Formula & Symmetry & Case & Functional & Remark & Result & measured \\
\hline
orthorhombic ScGaO$_3$ & Pnma, no. 62 & (100) facet, 10.8 Å film & PBE & - & VBM depth below vacuum 6.32 eV & - \\
orthorhombic ordered Ga$_{0.8}$Al$_{0.2}$P & Imm2, no. 44 & (100) facet, 5.8 Å film & PBE+D4 & - & calculated lowest direct bandgap 0.827 eV & - \\
monoclinic CSi$_4$ & C2/m, no. 12 & (110) facet, 7.1 Å film & LDA & doubtful & density of states N(E) averaged over approximately E$_F$ ± 0.2 eV 0.177 states/eV per atom & - \\
trigonal In$_6$SbAs$_2$P$_3$ & P31m, no. 157 & (10$\bar{1}$0) facet, 13.0 Å film & r2SCAN+D3(BJ) & - & VBM depth below vacuum 5.15 eV & - \\
cubic ordered In$_{0.75}$Ga$_{0.25}$P & P$\bar{4}$3m, no. 215 & - & PET-OMat-S (machine-learned potential) & - & speed of sound (shear waves, polycrystal) 2.742 km/s; elastic Debye temperature θ$_D$ 310.9 K & - \\
trigonal WMoSe$_2$Te$_2$ & P3m1, no. 156 & neutral Se-site vacancy (V$_{Se}$) (next to 3 Mo), 24-atom cell & PBE0@PBE & - & calculated largest spacing between adjacent energy levels near the Fermi level 1.104 eV; calculated E$_{gap}$ (HOMO-LUMO) 1.104 eV & - \\
orthorhombic SnMoO$_5$ & Pmc2$_1$, no. 26 & - & PBEsol & - & direction-averaged optical dielectric constant 3.953; static refractive index n(0) averaged over directions 1.988 & - \\
InGaAlP3 & Imm2 & (010) surface, 7.9 Å film & r2SCAN+rVV10 & - & electron affinity χ 4.18 eV & - \\
maldonite (Au$_2$Bi) & - & neutral Au-on-Bi antisite defect (Au$_{Bi}$), 24-atom cell, Bi-rich & PBE & doubtful & formation energy 0.96 eV & - \\
SrH$_2$ & - & (111)-oriented film, about 10 Å thick, with Br for the outermost H & PBE & - & VBM depth below vacuum 6.65 eV & - \\
rhombohedral ScInO$_3$ & R3c, no. 161 & - & r2SCAN & doubtful: it includes the strain energy of another functional's geometry & ΔE$_f$ -2.84 eV/atom & - \\
Sb & - & (11$\bar{2}$0)-oriented film, about 11 Å thick & PBE & - & vacuum work function 4.37 eV & - \\
Fe2CoNi & P4/mmm & - & PBE & - & lattice constant a 2.898 angstrom; lattice constant c 5.496 angstrom; theoretical density 8.252 g/cm³; average nearest-neighbor distance 2.465 angstrom; minimum interatomic distance 2.463 angstrom & - \\
InAlP2 & P-4m2 & Pb substituting for In, 1 in 8 & PBE & - & lattice constant a 4.056 angstrom; lattice constant c 5.777 angstrom; average nearest-neighbor distance at the 4-coordinate dopant site 2.715 angstrom; relative change in mean atomic volume 1.361 % & - \\
orthorhombic CsI$_3$ & Pnma, no. 62 & (001) facet, 15.1 Å film & HSE06@PBE & - & electron affinity χ 3.82 eV & - \\
cubic Ru$_2$FeSi & Fm$\bar{3}$m, no. 225 & (110) facet, 4.2 Å film & PBE & - & vacuum work function 4.76 eV & - \\
MgTe & Cmc21 & As substituting for Te, under +1.5% of biaxial strain in the (10-10) plane, 1 in 16 & PBE & - & lattice constant a 4.676 angstrom; unit cell dimension b 7.751 angstrom; lattice constant c 7.612 angstrom; average nearest-neighbor distance at the 4-coordinate dopant site 2.665 angstrom; relative change in mean atomic volume -1.451 % & - \\
trigonal GaAlPSb & P3m1, no. 156 & (11$\bar{2}$0) facet, 8.2 Å film & HSE06+D3(BJ) & - & electron affinity χ 3.59 eV & - \\
Ga3Sc2AlPN5 & P3 & - & r2SCAN+rVV10 & doubtful: it includes the strain energy of another functional's geometry & ΔE$_f$ -1.20 eV/atom & - \\
trigonal NiCuAl & P3m1, no. 156 & (11$\bar{2}$0) facet, 5.3 Å film & PBEsol & - & average nearest-neighbor distance 2.374 angstrom; slab thickness d between the centres of the outermost atoms 4.261 angstrom; minimum interatomic distance 2.308 angstrom & - \\
monoclinic SnTi$_2$O$_6$ & C2, no. 5 & - & MACE-MPA-0 (machine-learned potential) & - & volume per atom 19.9 Å³/atom & - \\
tetragonal FeYAsS & P4/nmm, no. 129 & (100) facet, 4.4 Å film & PBE & - & largest on-site spin moment 1.982 μB; density of states N(E) averaged over approximately E$_F$ ± 0.2 eV 0.506 states/eV per atom; spin polarisation of the electronic states near the Fermi level -0.04 % & - \\
monoclinic Li$_4$H$_3$O$_3$Br & P2$_1$/m, no. 11 & Li-site Co (Co$_{Li}$) (site 1 of 3), 6.25% Co & PBE & - & M$_{tot}$ per cell 2 μB; largest on-site spin moment 1.799 μB & - \\
monoclinic Cd$_2$ZnS$_2$Se & Cm, no. 8 & (010) facet, 6.0 Å film & LDA & - & calculated E$_g$ 1.71 eV & - \\
rhombohedral Mo$_3$IrO$_8$ & R$\bar{3}$, no. 148 & neutral Mo-site vacancy (V$_{Mo}$), 24-atom cell, from the pure elements & PBE & - & formation energy 2.41 eV & - \\
monoclinic ZrGeO$_4$ & C2/m, no. 12 & - & PBEsol & - & average bond length from Zr to its 6 closest atoms 2.097 angstrom & - \\
InGa5Te5Se & - & sheet & PBEsol+D3 & doubtful & electron affinity χ 3.65 eV & - \\
β-Ga$_2$O$_3$ & C2/m, no. 12 & - & PBE & - & volume per atom 11.0 Å³/atom & volume 10.44 Å³/atom (273 K, diffraction) \\
BiSbS3 & - & sheet & HSEsol & - & calculated largest spacing between adjacent energy levels near the Fermi level 1.341 eV; calculated E$_{gap}$ (HOMO-LUMO) 1.341 eV & - \\
orthorhombic Sc$_4$AlGaN$_6$ & Cmmm, no. 65 & - & PET-OMat-S (machine-learned potential) & - & speed of sound (shear waves, polycrystal) 5.530 km/s; elastic Debye temperature θ$_D$ 821.2 K & - \\
monoclinic ordered Hf$_{0.6}$Zr$_{0.4}$N & C2/m, no. 12 & N-site C (C$_{N}$) (next to 6 Hf), 1 in 15 & r2SCAN & doubtful: it includes the strain energy of another functional's geometry & ΔE$_{sub}$ 1.00 eV & - \\
cubic Al$_2$Ru & Fm$\bar{3}$m, no. 225 & (111) facet, 13.3 Å film & PBE & - & density of states N(E) averaged over approximately E$_F$ ± 0.2 eV 0.393 states/eV per atom & - \\